DFT results

Q: What does r²SCAN give for monoclinic Ga3BO6 [Cm, monoclinic]?
A: The volume is 11.7 Å³/atom.

Task: estimate the r2SCAN+rVV10 result for rhombohedral Pd3Te2 [R32, rhombohedral].
Answer: volume 21.1 Å³/atom

Task: estimate the r2SCAN+rVV10 result for monoclinic CsInSBr2 [Cm, monoclinic].
Answer: volume 33.9 Å³/atom

Q: What does optB86b-vdW give for orthorhombic germanium monoselenide?
A: The volume is 23.2 Å³/atom.
Experimentally, GeSe (Pnma) has a volume of 22.57 Å³/atom (diffraction).